Computed values

MnNi5 in P-62m; DFT-HSE06 (remark: doubtful: it includes the strain energy of another functional's geometry); E_f -0.10 eV atom⁻¹
Ta3AlC2 MAX phase, point defect Ge_C, on 1 of 16 sublattice sites; DFT-PBEsol; energy of substitution 4.75 eV
tetragonal TaB2 in I4_1/amd, (100) surface plane, film thickness 6.4 Å; DFT-HSE06; work function 5.32 eV [measured: TaB2 (P6/mmm): work function = 4.06 eV (extrapolated to 0 K from linear high-temperature dependence)]
tetragonal Ca2ScRh7P3 in I-4m2, point defect Ti_Ca, on 1 of 4 sublattice sites; DFT-PBEsol; energy of substitution 0.65 eV
vesignieite (BaH2Cu3V2O10) in C2/m; DFT-r2SCAN (remark: not the ground state); largest local spin magnetic moment μ_spin 0.714 μB
cubic V6MoFe in Pm-3; TASK; DOS near E_F (about ±0.4 eV) 0.975 states/eV per atom
tetragonal Ti4AgAl5 in P4/mmm; EAM (force field); average volume per atom 17.4 Å³ per atom
orthorhombic Fe14CoSi in Cmmm, point defect V_Fe[0] (site 3 of 6), 32-atom simulation cell; DFT-r2SCAN; DOS near E_F (about ±0.4 eV) 0.588 states/eV per atom; spin polarization near E_F -44.08 %; net magnetic moment of the simulation cell (spin only) 74.73 μB; largest local spin magnetic moment μ_spin 2.937 μB
tetragonal NbFeNiGa in I-4m2, point defect V_Ni[0], supercell size: 32 atoms, reference: pure elements; SevenNet-0 (machine-learned potential) (remark: doubtful: it relaxed to a cell whose proportions differ from the given one's by over 8%); E_form 0.76 eV
B-Ta2O5 in C2/c; DFT-r2SCAN; lattice constant a 12.85 Å; b-axis length 4.873 Å; lattice constant c 5.542 Å; lattice angle β of the conventional cell 103.8 degrees [measured: a = 12.785, b = 4.854, c = 5.528 Å (X-ray powder diffraction, on the paper's own axes)]
rhombohedral ZrTi6N7 in R-3m, point defect F_N (site 1 of 4), with 4.76% fluorine; SOGGA; DOS near E_F (about ±0.4 eV) 0.399 states/eV per atom
monoclinic Ti2AsPSe8 in C2/m; rev-vdW-DF2; average volume per atom 22.4 Å³ per atom